## LaScAl2O6 (space group P-3m1), -0.5% biaxial strain in the (10-10) plane
r2SCAN meta-GGA results
volume per atom: 12 Å³ per atom

## K2SnO3 (space group Pnma), +1.5% biaxial strain in the (100) plane
DFT (PBEsol) results
volume per atom: 18 Å³ per atom
lab value: unstrained K2SnO3 (Pnma): volume 17.66 Å³/atom (diffraction)

## hafnium(III) nitride (HfN) (space group P63/mmc)
MACE-MPA-0 (machine-learned potential) results
volume per atom: 12 Å³ per atom
lab value: HfN (Fm-3m): volume 11.53 Å³/atom (diffraction)

## Nb1 O4 Ti1 (space group Cmmm)
PET-MAD-S 1.6 (machine-learned potential) results
volume per atom: 11 Å³ per atom

## fluorite-type PtGa2 (space group Fm-3m)
PET-OMAD-S (machine-learned potential) results
volume per atom: 17 Å³ per atom
lab value: volume 17.21 Å³/atom (diffraction)

## Al3 As2 P1 (space group I-4m2)
PET-OMat-S (machine-learned potential) results
volume per atom: 23 Å³ per atom

## S1 Se1 Si1 (space group P3m1)
rev-vdW-DF2 results
volume per atom: 20 Å³ per atom

## O6 W1 Yb1 Zr1 (space group P4mm)
LDA+U results
volume per atom: 13 Å³ per atom

## Al2 La1 N3 (space group P-3m1)
DFT (PBE) results
volume per atom: 12 Å³ per atom

## Mo1 W2 (space group Fmmm), under uniaxial strain of +0.75% in the [010] direction
EAM (force field) results
volume per atom: 16 Å³ per atom

## Si1 Sn1 (space group P3m1)
WC results
volume per atom: 27 Å³ per atom

## N3 Nb1 Ta5 (space group Cm), -1% biaxial strain parallel to (001)
DFT (PBE) results
volume per atom: 13 Å³ per atom